Computed values

NiAs2O6 (P-31m) | derived from a Pourbaix diagram (r²SCAN+U, with tabulated energies of ions and oxides) | maximum aqueous decomposition free energy per nickel atom between 1.23 and 1.8 V at pH 0: 1.14 eV